DFT results

Within OFR2, Cu4 Pt3 (space group No. 160) is found to have a D(E) averaged from about 0.2 eV below to about 0.2 eV above EF of 0.503 states/eV per atom.

Within PET-OMat-S (machine-learned potential), Co1 Ni4 Si3 Y2 (space group No. 115) (+2% uniaxial strain along [100]) is found to have a volume per atom of 14.9 Å^3/atom.

Within HSE12, Fe1 Mg1 Sc2 (space group No. 123) (+2% biaxial strain in the (001) plane, other dimensions held) is found to have a frequency of the lowest Γ-point optical mode (negative values denote imaginary frequencies) of 165.1 1/cm.

P2 Pb1 Pd7 (space group No. 139) (+2.4% biaxial strain in the (001) plane) was studied in WC (remark: doubtful), where its D(E) averaged from about 0.2 eV below to about 0.2 eV above EF equals 0.515 states/eV per atom.

Within GGA-PBEsol, Ag2SiO3 (space group P212121) (-1.6% uniaxial strain along [010]) is found to have a volume per atom of 13.1 Å^3/atom. Experimentally, unstrained Ag2SiO3 (P212121) has a volume of 13.35 Å³/atom (diffraction).

Within GGA-PBEsol, Mo4Ir2PtAg (space group Pmm2) (+0.75% biaxial strain in the (001) plane) is found to have a volume per atom of 15.0 Å^3/atom.

Within GGA-PBEsol, Ag3 Al2 Cu1 (space group No. 38) (on the lattice of Ag3CuIn2) is found to have a D(E) averaged from about 0.2 eV below to about 0.2 eV above EF of 0.285 states/eV per atom.

Bi1 O2 (space group No. 141) was studied in r²SCAN, where its D(E) averaged from about 0.4 eV below to about 0.4 eV above EF equals 0.283 states/eV per atom and its relative energy (rutile phase = 0) equals 29.33 meV per atom.

Within rev-vdW-DF2, Br1 N1 Ti1 (space group No. 166) (on the lattice of ZrNBr) is found to have a stiffness matrix element C11 of 76.34 GPa, a stiffness matrix element C12 of 12.92 GPa, a stiffness matrix element C33 of 0.59 GPa and a stiffness matrix element C44 of 4.90 GPa.

C3 N1 V1 Zr3 (space group No. 160) was studied in GGA-PBEsol, where its stiffness matrix element C33 equals 476.1 GPa, its stiffness matrix element C44 equals 199.5 GPa, its Hill-averaged Poisson ratio equals 0.214, its longitudinal sound velocity vl (polycrystalline) equals 8.605 km/s, its transverse acoustic velocity vT in polycrystalline form equals 5.193 km/s and its elastic Debye temperature θD equals 757.7 K.

Within HSE, Hf4 Mn1 (space group No. 87) is found to have a D(E) averaged from about 0.2 eV below to about 0.2 eV above EF of 0.638 states/eV per atom.

Ir1 Mo1 Sc1 Ta1 (space group No. 216) was studied in GGA-PBEsol, where its frequency of the lowest Γ-point optical mode (negative values denote imaginary frequencies) equals 140.4 1/cm.